DFT results

MACE-MPA-0 (machine-learned potential) gives Ba4Zr3HfO12 [P4/mmm, tetragonal] an energy of formation of -3.42 eV per atom.

DFT (LDA) predicts that KCd4As3 [R-3m, rhombohedral] (remark: doubtful: it includes the strain energy of another functional's geometry) has an energy of formation of -0.20 eV per atom.

DFT-PBE gives cesium cobalt trichloride [P63/mmc, hexagonal] (spins ferromagnetic) an energy of formation of -1.23 eV per atom.

DFT-PBE gives TaCrMoC3 [P3m1, trigonal] an energy of formation of -0.13 eV per atom.

PET-OMAD-S (machine-learned potential) predicts that W2CGe [R-3m] (remark: doubtful: it relaxed to a cell whose proportions differ from the given one's by over 8%) has an energy of formation of 0.11 eV per atom.

revTPSS predicts that In3NPAs [P3m1, trigonal] (remark: doubtful: it includes the strain energy of another functional's geometry) has an energy of formation of 0.10 eV per atom.

r2SCAN+rVV10 gives HfZr3Se8 [P-4m2, tetragonal] an energy of formation of -1.27 eV per atom.

DFT-r2SCAN gives Mg3In2O5F2 [I4/mmm] an energy of formation of -2.15 eV per atom.

DFT-PBE gives SiGe [P3m1, trigonal] (remark: doubtful: it includes the strain energy of another functional's geometry) an energy of formation of 0.03 eV per atom.

TPSS gives cubic potassium germanium iodide an energy of formation of -0.87 eV per atom.

DFT (LDA) gives K2PbWF12 [Cmmm, orthorhombic] an energy of formation of -2.69 eV per atom.

LAK predicts that In5AlN4P2 [Cm, monoclinic] (remark: doubtful: it includes the strain energy of another functional's geometry) has an energy of formation of -0.29 eV per atom.

DFT-r2SCAN gives Ti2SSe2Te [P3m1, trigonal] (remark: doubtful: it includes the strain energy of another functional's geometry) an energy of formation of -1.10 eV per atom.

DFT-PBE predicts that bixbyite gallium oxide has an energy of formation of -1.81 eV per atom. Experiment gives Ga2O3 (C2/m) a formation enthalpy of -1089 kJ/mol (298.15 K).

DFT-PBEsol gives Ba3Sc2O6 [I4/mmm, tetragonal] an energy of formation of -3.14 eV per atom.

r2SCAN+rVV10 predicts that Ba4Zr3SnO12 [Im-3m, cubic] (remark: doubtful: it includes the strain energy of another functional's geometry) has an energy of formation of -3.42 eV per atom.

SevenNet-0 (machine-learned potential) predicts that Ru2RhAgAl4 [R-3m, rhombohedral] has an energy of formation of -0.64 eV per atom.

DFT-PBE predicts that Hf3ZrO8 [Pmm2, orthorhombic] has an energy of formation of -3.49 eV per atom.

WC gives In3Ga2AlSb6 [Cm, monoclinic] (remark: doubtful: it includes the strain energy of another functional's geometry) an energy of formation of -0.08 eV per atom.

PW91 predicts that Pb2BiTaO6 [P4/mmm, tetragonal] (remark: doubtful: it includes the strain energy of another functional's geometry) has an energy of formation of -1.55 eV per atom.

WC predicts that YTaO4 [I-4m2] (remark: doubtful: it includes the strain energy of another functional's geometry) has an energy of formation of -3.25 eV per atom. In experiments on YTaO4 (M' monoclinic, P2/c), the formation enthalpy is -2067 kJ/mol, or -3.571 eV/atom (powder, 298 K, oxide melt solution calorimetry with literature oxide enthalpies).

DFT-PBE predicts that a two-dimensional structure of SnSSe has an energy of formation of -0.01 eV per atom.

SevenNet-l3i5 (machine-learned potential) predicts that MnPtSe2 [P-3m1, trigonal] has an energy of formation of -0.19 eV per atom.

revTPSS predicts that Sn2HfSiO8 [Cmm2, orthorhombic] (remark: doubtful: it includes the strain energy of another functional's geometry) has an energy of formation of -2.38 eV per atom.

DFT-r2SCAN predicts that Pt3B [Pnma, orthorhombic] has an energy of formation of -0.18 eV per atom.

SevenNet-l3i5+D3(BJ) (machine-learned potential) predicts that wurtzite InN [P63mc] has an energy of formation of -0.04 eV per atom. When InN (P63mc) is measured, the formation enthalpy is -0.0997 eV/atom (wurtzite, 298 K).

DFT-PBEsol gives K3BiSbCl9 [P3m1, trigonal] (remark: doubtful: it includes the strain energy of another functional's geometry) an energy of formation of -1.42 eV per atom.

PET-MAD-S 1.6 (machine-learned potential) gives Ga2NP [R3m, rhombohedral] an energy of formation of -0.31 eV per atom.

DFT-PBE predicts that Ba2NbSnO6 [P4/mmm, tetragonal] has an energy of formation of -2.51 eV per atom.

r2SCAN+D3(BJ) gives TaNbW2Se8 [P-6m2, hexagonal] an energy of formation of -0.77 eV per atom.

DFT (LDA) predicts that LiRu3S6 [P-3m1, trigonal] (remark: doubtful: it includes the strain energy of another functional's geometry) has an energy of formation of -0.63 eV per atom.

DFT-PBE predicts that 4H-tin disulfide (remark: doubtful: it includes the strain energy of another functional's geometry) has an energy of formation of -0.35 eV per atom. Experimentally, SnS2 (P-3m1) has a formation enthalpy of -153.6 kJ/mol, or -0.5307 eV/atom (298 K).